Simulation summary

| Crystal | Space group | Case | observed | Functional | Result |
|---|---|---|---|---|---|
| orthorhombic CsLa₂AgSe₄ | Cmcm | - | - | r2SCAN | high-frequency dielectric constant ε∞ (r2SCAN) 5.97 |
| rhombohedral Ba₃Y₄O₉ | R3 | - | band gap 5.59 eV (powder, diffuse reflectance) | HSE06 | calculated lowest direct bandgap 5.12 eV |
| monoclinic Ti(NO₃)₄ | P2₁/c | S atom occupying a N lattice site (S_N) | - | the study of a defect in HSE06 (with r²SCAN+rVV10's lattice and size correction) | defect acceptor charge transition level (CTL) relative to EV from the HSE06 hybrid functional 4.69 eV; min(ET − EV, EC − ET) for the deepest defect level in HSE06 1.67 eV; HSE06 dopant donor ionization energy EC − ED 3.06 eV |
| rhombohedral Al₃O₃N (011̄2) | R3̄m | - | - | r2SCAN | ionization potential (IP) 5.5 eV |
| tetragonal Na₂Li₂Ru₇Ga₂Al₆ (0 0 1) | P4/nmm | - | - | r²SCAN+rVV10 | surface energy 0.3 J/m^2 |
| monoclinic CsSeH (0 0 1) | P2₁/m | - | - | HSE06, as a correction to r²SCAN | HSE06 electron affinity 1.32 eV; ionization energy of the lowest-energy surface (HSE06) 4.98 eV |
| triclinic AgGaSi₃H₂Br₃ | P1̄ | start: r²SCAN | - | GW (G0W0 from r²SCAN) | calculated VBM–CBM gap 3.2 eV |
| Sc2Ge2O7 | Fd-3m | neutral O vacancy | - | r2SCAN | net magnetic moment of the vacancy supercell relative to the pristine supercell 0.00 μ_B |
| Ba2PbB6O12 | R-3 | - | - | r2SCAN | bulk elastic modulus 50 GPa |
| trigonal YZnGaGe | P3̄m1 | - | - | r2SCAN | heat of formation -0.6 eV atom⁻¹ |
| monoclinic HgZn₃Se₂S₂ | C2 | - | - | r2SCAN | net magnetization 0.0 μ_B/atom |
| trigonal GaPHCl | P3̄m1 | - | - | HSE06+D3 | heat of formation -0.6 eV atom⁻¹ |
| NbGaGe | Fdd2 | - | - | HSE06 | calculated VBM–CBM gap 0.0 eV |
| Ga5AlSb5As | Pmm2 | (010) surface | - | r²SCAN+rVV10 | surface energy 0.7 J/m^2 |
| rhombohedral TlAlO₂ | R32 | - | - | r2SCAN | bulk elastic modulus 82 GPa |
| orthorhombic Cu₂MgGeSe₄ | Pmn2₁ | - | - | r²SCAN+rVV10 | crystallographic density Dx 5.02 g/cm3; energy relative to competing phases 27 meV atom⁻¹; atomisation energy per atom 3.68 eV atom⁻¹ |